First-principles data

With GGA-PBE, we obtain for a 2D sheet of Ta₃WS₈ (remark: doubtful) a density of states within about 0.4 eV of the Fermi level of 0.516 states/eV per atom.
Calculations on K₆MnO₄ (P6₃mc) with GGA-PBEsol yield a lattice constant a of 8.488 Å and a lattice constant c of 6.530 Å.
With vdW-DF-C09, we obtain for TiSnGe4O12 (C2) a calculated band gap of 2.63 eV.
Calculations on a neutral W monovacancy in TaWTe₄ (P6̄m2) (24-atom simulation cell) with rev-vdW-DF2 yield a mean outward shift of the defect site's first shell of neighbours of -0.064 Å and a largest shift of a host atom of 0.139 Å.
With HSE, we obtain for a (112̄0)-oriented surface of Li₂ClI (R3̄m) (4.0 Å thick film) an ionization energy of 7.21 eV.
Calculations on GaScO3 (C2/m) with GGA-PBE yield a lattice constant a of 12.95 Å, a lattice constant b of 3.194 Å, a lattice constant c of 6.005 Å, a density of 4.453 g/cm³, a mean distance to the nearest neighbour of 1.908 Å and a β of the conventional cell of 102.4 °.
With GLLB-SC, we obtain for orthorhombic SnSe (Pnma) an electron effective mass of 0.17 electron masses.
Calculations on a Si substitutional on B in a sheet of BAs (sublattice concentration 1/16) with GGA-PBEsol yield an electron affinity of 4.62 eV.
Calculations on B2 AlNi (Pm-3m) with EAM (force field) yield a volume of 11.4 Å³ per atom. Measurements on it find a volume of 11.96 Å³/atom (diffraction).
With GGA-PBEsol, we obtain for a C substitutional on N in a sheet of BN (C doping level: 6.25%) an ionization energy of 5.66 eV.
With r²SCAN, we obtain for CuAu₃Ag₂Sn₂ (Pn3̄m) a density of states within about 0.4 eV of the Fermi level of 0.234 states/eV per atom.
With GGA-PBEsol, we obtain for an Ag substitutional in hcp Co (-1.2% equibiaxial strain parallel to (0001), Ag doping level 6.25%) a density of states within about 0.4 eV of the Fermi level of 0.990 states/eV per atom, a spin polarisation near the Fermi level of -50.96 %, a net spin moment of the cell of 23.45 μB and a largest spin moment on one atom of 1.583 μB.
Calculations on an I substitutional on Se (next to 3 Hf) in HfZrSe₂Te₂ (P3m1) (sublattice concentration 1/8) with PET-OMat-S (machine-learned potential) (remark: doubtful: it includes the strain energy of another functional's geometry) yield a substitution energy of 0.61 eV.
With PBE0@PBE, we obtain for a (101̄0)-oriented surface of Mg₄PBr₅ (P6̄2m) (13.6 Å thick film) a calculated band gap of 3.93 eV.
Calculations on the neutral Si self-interstitial in HfZr₂TiSi₄ (Pm) (relative to the pure elements, supercell of 32 atoms) with rVV10 (remark: doubtful: it includes the strain energy of another functional's geometry) yield a formation energy of 4.32 eV.
With PBE+D3(BJ), we obtain for a (112̄0)-oriented surface of InBP₂ (P3m1) (5.5 Å thick film) (remark: doubtful: it includes the strain energy of another functional's geometry) a surface energy of 0.47 J/m².
Calculations on Ti2GaSeS2 (C2) with GGA-PBEsol yield a shortest distance between two atoms of 2.449 Å.
With GGA-PBE, we obtain for a (101)-oriented surface of GdFe₂Sb₂ (I4/mmm) (3.8 Å thick film) a surface energy of 0.79 J/m².
Calculations on a neutral Te monovacancy (site 4 of 5) in Zn₆SeTe₅ (P3m1) (36-atom simulation cell) with HSE06@PBE yield a calculated widest gap near the Fermi level of 1.467 eV and a calculated gap between filled and empty levels of 1.467 eV.
Calculations on a neutral Y-on-Al antisite in YAlSi (Cmcm) (36-atom cell, from the pure elements) with GGA-PBE yield a formation energy of 1.16 eV.
With MACE-MPA-0 (machine-learned potential), we obtain for Cs₄Na₃LiSi₂O₈ (P1) a formation energy of -2.15 eV per atom.
Calculations on a slab model of the (100) surface of NiPt (thickness ≈ 9 Å, indexed as {111} in the underlying cubic cell, Ru substituted for the outermost Pt) with DFT-LDA yield a density of states within about 0.2 eV of the Fermi level of 1.985 states/eV per atom, a spin polarisation near the Fermi level of -10.13 % and a largest spin moment on one atom of 0.600 μB.
With r²SCAN, we obtain for a (112̄0)-oriented surface of TaNbN₂ (P6̄m2) (4.4 Å thick film) a density of states within about 0.2 eV of the Fermi level of 0.756 states/eV per atom.
Calculations on Ca₂ZnCoSi₄O₁₂ (C2) with GGA-PBEsol yield a mean distance from Co to its 6 nearest neighbours of 2.083 Å and a mean distance from Zn to its 6 nearest neighbours of 2.094 Å.